Task: estimate the r2SCAN result for Ru5Ge [No. 10] (-1% uniaxial strain along [010]).
Answer: cell volume per atom 13.7 Å³ per atom

Q: What does PBEsol give for Tl2H2IBr3 [No. 42]?
A: The cell volume per atom is 28.1 Å³ per atom.

Q: What does PET-OMat-S (machine-learned potential) give for HfWIn4 [No. 216]?
A: The cell volume per atom is 21.5 Å³ per atom.

Task: estimate the rVV10 result for Hf3Te2 [No. 139] (-0.75% biaxial strain in the (001) plane).
Answer: cell volume per atom 25.4 Å³ per atom

Q: What does r2SCAN give for Y3Ir2Au [No. 123]?
A: The cell volume per atom is 21.0 Å³ per atom.

Task: estimate the PBEsol result for FeCoNi2 [No. 123] (+1% biaxial strain in the (001) plane).
Answer: cell volume per atom 10.7 Å³ per atom

Task: estimate the HSEsol+SOC result for IrPdCuGa [No. 216] (-2% biaxial strain in the (001) plane).
Answer: cell volume per atom 13.0 Å³ per atom

Q: What does PBEsol give for PtAu [P4/mmm] (3 + 3 superlattice)?
A: The cell volume per atom is 16.0 Å³ per atom.

Q: What does r2SCAN give for cubic zinc telluride (-1.6% uniaxial strain along [111])?
A: The cell volume per atom is 28.3 Å³ per atom.
As measured, unstrained ZnTe (F-43m) has a volume of 28.08 Å³/atom (diffraction).

Task: estimate the r2SCAN result for Ga3AlP2As2 [No. 160].
Answer: cell volume per atom 21.5 Å³ per atom

Q: What does SCAN+rVV10 give for BaSrAg2Ga2 [P-3m1]?
A: The cell volume per atom is 26.8 Å³ per atom.

Task: estimate the r2SCAN result for InAl4P5 [No. 82].
Answer: cell volume per atom 21.5 Å³ per atom

Task: estimate the PET-MAD-S 1.6 (machine-learned potential) result for hexagonal lanthana.
Answer: cell volume per atom 16.3 Å³ per atom
In the lab, La2O3 (Ia-3) shows a volume of 18.62 Å³/atom (diffraction).

Task: estimate the HSEsol+SOC result for Y2Ni2Te [No. 187] (+2% biaxial strain in the (0001) plane).
Answer: cell volume per atom 22.1 Å³ per atom

Q: What does PBEsol give for BaFCl [No. 187]?
A: The cell volume per atom is 24.2 Å³ per atom.
As measured, BaFCl (P4/nmm) has a volume of 23.56 Å³/atom (diffraction).

Q: What does PBEsol give for MgCdPt2O6 [No. 146]?
A: The cell volume per atom is 11.1 Å³ per atom.